{"compound": "ordered Ga0.5Al0.5N", "space_group": "R3m", "method": "PET-MAD-S 1.6+D3(BJ) (machine-learned potential)", "formation energy [eV per atom]": -1.20}
{"compound": "ordered Sn0.25Si0.75", "space_group": "Pmn21", "method": "DFT (PBEsol)", "remark": "without LO-TO splitting", "highest zone-center phonon frequency [cm⁻¹]": 480}
{"compound": "LiNbSeO6", "space_group": "R3", "method": "TASK", "hole mass (harmonic mean over directions) [m_e]": 2.787}
{"compound": "zircon-type LuPO4", "space_group": "I41/amd", "measured": "optical gap = 8.6 eV (host exciton creation energy)", "method": "sX-LDA", "theoretical smallest direct gap [eV]": 7.747}